Cs2LiSb (F-43m, #216) by vdW-DF-cx => average volume per atom 37 Å3/atom
magnesium indium sulfide (MgIn2S4) (I-42m, #121) by DFT-r2SCAN => average volume per atom 25 Å3/atom [expt.: MgIn2S4 (Fd-3m): volume = 21.80 Å³/atom (diffraction)]
GeSi2 (I-4m2, #119), +1.2% uniaxial strain along [001] by GFN1-xTB (tight binding) => average volume per atom 23 Å3/atom
RhSbSe (P213), at 10 GPa by DFT (LDA) => average volume per atom 18 Å3/atom